First-principles data

Task: estimate the LDA result for La2Pd2ZnHgGa4 (C222).
Answer: density of states within about 0.4 eV of the Fermi level 0.614 states/eV per atom

Q: What does LDA+SOC give for Zr3C2Si (P6_3/mmc)?
A: The density of states within about 0.4 eV of the Fermi level is 0.286 states/eV per atom.

Q: What does HSE12 give for FeNi5 (P2/m)?
A: The density of states within about 0.4 eV of the Fermi level is 0.228 states/eV per atom, the spin polarisation near the Fermi level is -15.96 % and the largest spin moment on one atom is 3.618 μB.

Q: What does rVV10 give for SrGaB2O6 (R-3)?
A: The density of states within about 0.4 eV of the Fermi level is 0.566 states/eV per atom.

Task: estimate the optB88-vdW result for STe2 (Fmmm) (remark: doubtful).
Answer: density of states within about 0.4 eV of the Fermi level 0.535 states/eV per atom

Task: estimate the HSE result for α-Ti (P63/mmc).
Answer: density of states within about 0.4 eV of the Fermi level 0.690 states/eV per atom

Q: What does GGA-PBEsol give for BaSr2InO (P4/mmm)?
A: The density of states within about 0.4 eV of the Fermi level is 0.653 states/eV per atom.

Task: estimate the vdW-DF-cx result for V3CrMo (Cmcm).
Answer: density of states within about 0.4 eV of the Fermi level 1.145 states/eV per atom

Task: estimate the HSEsol result for Ta5VC6 (P-3m1).
Answer: density of states within about 0.4 eV of the Fermi level 0.284 states/eV per atom

Task: estimate the r²SCAN result for In5GaP2Bi4 (C2) (on the lattice of In5GaAs2Bi4).
Answer: density of states within about 0.4 eV of the Fermi level 0.082 states/eV per atom

Q: What does HISS give for Mg6Ga3Si2Ge (C2)?
A: The density of states within about 0.4 eV of the Fermi level is 0.152 states/eV per atom.

Q: What does rVV10 give for Pt2SOTe2 (Cm)?
A: The density of states within about 0.4 eV of the Fermi level is 0.304 states/eV per atom and the highest zone-centre vibration of the computed cell is 294.6 cm⁻¹.

Task: estimate the WC result for ScAgGa (Imm2).
Answer: density of states within about 0.4 eV of the Fermi level 0.586 states/eV per atom

Q: What does HSE give for B2 RhAl (Pm-3m)?
A: The density of states within about 0.4 eV of the Fermi level is 0.214 states/eV per atom.

Q: What does GGA-PBEsol give for pyrochlore Lu2V2O7 (at 6 GPa)?
A: The density of states within about 0.4 eV of the Fermi level is 0.474 states/eV per atom, the spin polarisation near the Fermi level is 97.43 % and the largest spin moment on one atom is 0.853 μB.
Experimentally, Lu2V2O7 (Fd-3m) at ambient pressure has an ordered moment of 0.95 μB (powder, for V, 5 K, SQUID saturation moment per V).

Q: What does GGA-PBEsol give for Cu5Ge (P2/m)?
A: The density of states within about 0.4 eV of the Fermi level is 0.309 states/eV per atom.

Q: What does HSE give for LaAg2In2 (Fmmm)?
A: The density of states within about 0.4 eV of the Fermi level is 0.496 states/eV per atom.

Task: estimate the LDA result for WCr5 (Cmmm) (remark: doubtful: the run may have ended in a false, metastable or unconverged electronic or spin state).
Answer: density of states within about 0.4 eV of the Fermi level 0.924 states/eV per atom and largest spin moment on one atom 0.001 μB

Task: estimate the GGA-PBEsol result for Ga7P3N3Sb (R3m).
Answer: density of states within about 0.4 eV of the Fermi level 0.141 states/eV per atom

Q: What does GGA-PBEsol give for La2SeO (P4/mmm)?
A: The density of states within about 0.4 eV of the Fermi level is 0.534 states/eV per atom, the shear modulus (Hill average) is 48.35 GPa, the Young's modulus (Hill average) is 123.7 GPa, the highest zone-centre vibration of the computed cell is 260.6 cm⁻¹, the Poisson's ratio (Hill average) is 0.279 and the longitudinal speed of sound in a polycrystal is 4.809 km/s.

Task: estimate the BEEF-vdW result for La6P2Se3S (C2).
Answer: density of states within about 0.4 eV of the Fermi level 0.561 states/eV per atom

Task: estimate the r2SCAN+rVV10 result for Ba6SrCa2Zn3 (Cmm2) (+3% biaxial strain in the (001) plane).
Answer: density of states within about 0.4 eV of the Fermi level 1.143 states/eV per atom and mean in-plane stress, positive in tension 0.839 GPa

Q: What does GGA-PBEsol give for Pt8Cu2ZnHg (I4/mmm)?
A: The density of states within about 0.4 eV of the Fermi level is 0.936 states/eV per atom, the shear modulus (Hill average) is 66.98 GPa, the Young's modulus (Hill average) is 183.4 GPa, the elastic constant C11 is 299.0 GPa, the elastic constant C12 is 211.8 GPa and the elastic constant C13 is 197.1 GPa.

Q: What does WC give for MnCu (P4/mmm) (on the lattice of MnPd)?
A: The density of states within about 0.4 eV of the Fermi level is 0.653 states/eV per atom and the largest spin moment on one atom is 3.672 μB.

Q: What does AM05 give for Ti2CrN (P-3m1)?
A: The density of states within about 0.4 eV of the Fermi level is 0.820 states/eV per atom and the largest spin moment on one atom is 1.769 μB.

Q: What does r2SCAN+SOC give for WGe2 (I4/mmm)?
A: The density of states within about 0.4 eV of the Fermi level is 0.227 states/eV per atom.

Task: estimate the BLYP result for BaCoIrAs2 (F222).
Answer: density of states within about 0.4 eV of the Fermi level 0.687 states/eV per atom

Task: estimate the HSEsol result for L12 NbCo3 (Pm-3m).
Answer: density of states within about 0.4 eV of the Fermi level 0.410 states/eV per atom

Task: estimate the r²SCAN result for TaFeNiAl (I-4m2).
Answer: density of states within about 0.4 eV of the Fermi level 0.302 states/eV per atom, spin polarisation near the Fermi level 44.38 % and largest spin moment on one atom 1.426 μB

Task: estimate the LAK result for Al4PtNi (P2/m).
Answer: density of states within about 0.4 eV of the Fermi level 0.311 states/eV per atom

Q: What does r2SCAN+SOC give for MoWRh4Cu2 (Cmmm)?
A: The density of states within about 0.4 eV of the Fermi level is 0.508 states/eV per atom and the energy of mixing from WRh2Cu and MoRh2Cu in the I4/mmm structure is 0.072 meV/atom.

Task: estimate the GGA-PBEsol result for Y4AsBi3 (Cmmm).
Answer: density of states within about 0.4 eV of the Fermi level 0.191 states/eV per atom, shear modulus (Hill average) 36.75 GPa, Young's modulus (Hill average) 92.68 GPa, highest zone-centre vibration of the computed cell 185.8 cm⁻¹, Poisson's ratio (Hill average) 0.261 and longitudinal speed of sound in a polycrystal 3.849 km/s